Within HSE06@PBE, ZnMg2O3 (P3m1) ((0001) in-plane biaxial strain of -0.8%) is found to have a calculated energy band gap of 3.8 eV.
Within WC, PbNaKN2 (P-4m2) (uniaxial strain ∥ [110]: -0.75%) is found to have a calculated energy band gap of 0.0 eV.
Within DFT-PBE, SnSi3Ge4 (P3m1) (+1.2% biaxial strain in the (0001) plane) is found to have a calculated energy band gap of 0.0 eV.
As measured, SnSSe (alloy, P-3m1) has a band gap of 1.59 eV (nanostructure, diffuse reflectance). Within r²SCAN+D3(BJ)-ATM, SnSSe (P2/m) is found to have a calculated energy band gap of 1.1 eV.
Within PBE0@PBE, Sn3S5Se (P3m1) ((0001) in-plane biaxial strain of +1.5%) is found to have a calculated energy band gap of 2.3 eV.
VTaO5 (P2_1/m) (pressure: 20 GPa) was studied in r²SCANh, where its calculated energy band gap equals 2.7 eV.
Cu3PSb (Pmm2) was studied in WC, where its calculated energy band gap equals 0.0 eV.
FeY2NaO6 (R-3) was studied in mBJ, where its calculated energy band gap equals 1.8 eV.
layered perovskite TiLaLiO4 was studied in DFT-PBE, where its calculated energy band gap equals 2.3 eV.
In experiments on MoSSe (P3m1), the optical gap is 1.78 eV (film, 1 layer, 0 K, photoluminescence of the neutral exciton). Within r²SCAN+rVV10, MoSSe (P-6m2) is found to have a calculated energy band gap of 0.7 eV.
Within LDA (VWN), MgSrSeTe (R3m) is found to have a calculated energy band gap of 1.6 eV.
Experimentally, unstrained RbF (rocksalt, Fm-3m) has a band gap of 10.5 eV (80 K, direct, Γ15(3/2)-Γ1 interband threshold, optical absorption). RbF (Fm-3m) (-1% uniaxial strain along [110]) was studied in DFT-HSE06, where its calculated energy band gap equals 8.1 eV.
Within DFT-PBEsol, Ta4CN (P31m) is found to have a calculated energy band gap of 0.0 eV.
Mg2SSe (P4/mmm) (uniaxial strain ∥ [110]: -0.75%) was studied in GW (G0W0 from PBE), where its calculated energy band gap equals 3.5 eV.
W2SSe3 (P-6m2) (uniaxial strain ∥ [11-20]: -1%) was studied in HSE06@PBE, where its calculated energy band gap equals 1.0 eV.
Within DFT-PBEsol, Ga2ScYO6 (R3) is found to have a calculated energy band gap of 3.5 eV.
Ge3STe2 (P-3m1) was studied in HSE06@PBE, where its calculated energy band gap equals 0.6 eV.
Experiment gives unstrained CsPbBrCl2 (alloy, Pnma) a band gap of 2.88 eV. CsPbBrCl2 (P4/mmm) (+0.75% uniaxial strain along [001]) was studied in DFT-r2SCAN, where its calculated energy band gap equals 2.0 eV.
AlGaN2 (Pm) was studied in HSE06@PBE, where its calculated energy band gap equals 3.8 eV.
In experiments on Al0.5In0.5N (alloy, wurtzite, P63mc), the optical gap is 2.56 eV (film, sputtered on sapphire, degenerate n-type 10^20-10^21 cm-3, Burstein-Moss shifted). Within DFT-PBE, AlInN2 (P3m1) ((0001) in-plane biaxial strain of +1.5%) is found to have a calculated energy band gap of 0.9 eV.
As measured, unstrained GaAs0.5Sb0.5 (alloy, F-43m) has a band gap of 0.81 eV. CuAu-ordered Ga2AsSb (uniaxial strain ∥ [001]: -0.5%) was studied in PW91, where its calculated energy band gap equals 0.0 eV.
Within mBJ, Cd2SeTe (P3m1) is found to have a calculated energy band gap of 1.4 eV.
Within BLYP, Ge3SeTe2 (C2/m) (at 1 GPa) is found to have a calculated energy band gap of 0.3 eV.
Within HSE06@PBE, Ag2MgSiS4 (I-4) is found to have a calculated energy band gap of 3.0 eV.
Within HSE06@PBE, Zn3CdMg2O6 (P3m1) ((0001) in-plane biaxial strain of +2%) is found to have a calculated energy band gap of 1.9 eV.
AgLiCl2 (P4/mmm) was studied in DFT-PBE, where its calculated energy band gap equals 1.9 eV.
Within DFT-PBE, LiCoF4 (P21/c) (-2% uniaxial strain along [100]) (remark: not the ground state) is found to have a calculated energy band gap of 0.2 eV.
In experiments on ZnTe (F-43m), the band gap is 2.3 eV (bulk). cubic zinc telluride was studied in DFT-PBEsol, where its calculated energy band gap equals 1.3 eV.
Within HSE06@PBE, Ga2S2Te (I4_1md) ((001) in-plane biaxial strain of +1.2%) is found to have a calculated energy band gap of 2.9 eV.
As measured, GaP (F-43m) has a band gap of 2.24 eV (p-type). Within GW (G0W0 from PBE), cubic gallium phosphide is found to have a calculated energy band gap of 2.2 eV.
When Si (Fd-3m) is measured, the band gap is 1.1 eV (diamond cubic). Within PBE0, diamond cubic silicon is found to have a calculated energy band gap of 1.8 eV.
CaPbSb4O12 (P-31m) was studied in HSE06@PBE, where its calculated energy band gap equals 3.7 eV.